According to r2SCAN+U, alpha-manganese pyrovanadate has an elongation of the equilibrium crystal shape of 1.24, a particle flatness (Wulff model) of 1.06, a Wulff area ratio A_{hkl}/A_total for the dominant form of 22 %, a weighted surface energy γ̄ (Wulff shape) of 0.62 J m-2, an energy of formation for a particle 5 nanometres in size of -2.258 eV/atom and a Wulff shape sphericity Ψ of 0.88. According to r2SCAN+rVV10, KRhTe (space group P4/nmm, tetragonal) has a crystal density of 5.67 g/cm^3, an E_hull (compound itself excluded from the hull) of 251 meV atom⁻¹, a cohesive energy (E_coh) of 3.57 eV/atom and a total density of states (TDOS) at E_F of 0.69 per eV per atom. According to DFT-r2SCAN, Ni8PdPt3Ir4O32 (space group Pmmm, orthorhombic) has a bulk elastic modulus of 183 GPa. At the r2SCAN+U level, Li3NiFeSc3O8 (space group P2) shows a bulk elastic modulus of 145 GPa. At the r2SCAN+rVV10 level, the (122) surface of Cd4Te3S (space group Pmm2) shows a surface energy per unit area of 0.39 J m-2. According to r2SCAN+rVV10, the (010) surface of NiIn8Se6 (space group Pnnm) (no spin) has a work function φ of 4.52 eV. At the DFT-r2SCAN level, CsPd4Se2Cl4 (space group I-42m, tetragonal) shows a crystal density of 4.90 g/cm^3, an E_hull (compound itself excluded from the hull) of 16 meV atom⁻¹, a cohesive energy (E_coh) of 3.33 eV/atom and a total density of states (TDOS) at E_F of 0.21 per eV per atom. In experiments on ThGe (Fm-3m), the density is 9.17 g/cm³ (NaCl type, X-ray). According to DFT-PBEsol, NaCl-type ThGe has a crystal density of 9.31 g/cm^3, an E_hull (compound itself excluded from the hull) of -39 meV atom⁻¹ and a total density of states (TDOS) at E_F of 0.32 per eV per atom. At the r2SCAN+U+rVV10 level, Cu10Al11SiO23F (space group Pm, monoclinic) shows a magnetic moment per atom of 0.00 μB per atom. At the r2SCAN+rVV10 level, the Mn6Ti8O25 (110) surface (space group Pm-3m, cubic) shows a surface energy per unit area of 1.29 J m-2. According to DFT-r2SCAN, Cu2MgTe2 (space group P-3m1, trigonal) has a crystal density of 6.19 g/cm^3, an E_hull (compound itself excluded from the hull) of 113 meV atom⁻¹ and a cohesive energy (E_coh) of 3.16 eV/atom. Experiment gives BaO (Fm-3m) a band gap of 3.95 eV. Experiment gives BaO (NaCl type, Fm-3m) a smallest direct gap of 3.98 eV (single crystal, 2 K, direct gap at X point). At the DFT-HSE06 level, BaO (barium oxide) (space group P6_3/mmc, hexagonal) shows a calculated min. direct gap of 3.48 eV and a calculated band gap with SOC of 3.45 eV. At the G0W0@r2SCAN level, Bi2Sc3SbO12 (space group P2/c, monoclinic) shows a calculated fundamental band gap from G₀W₀ of 3.18 eV. According to DFT-r2SCAN, Ti5Ru8Ge3 (space group Pm-3m) has a magnetic moment per atom of 0.00 μB per atom. According to r2SCAN+U+rVV10, Cu15O14(O2) (space group P-1, triclinic) has a calculated E_gap of 1.08 eV. At the DFT-PBEsol level, BaCa2NTe (space group P4/mmm, tetragonal) shows a bulk elastic modulus of 47 GPa.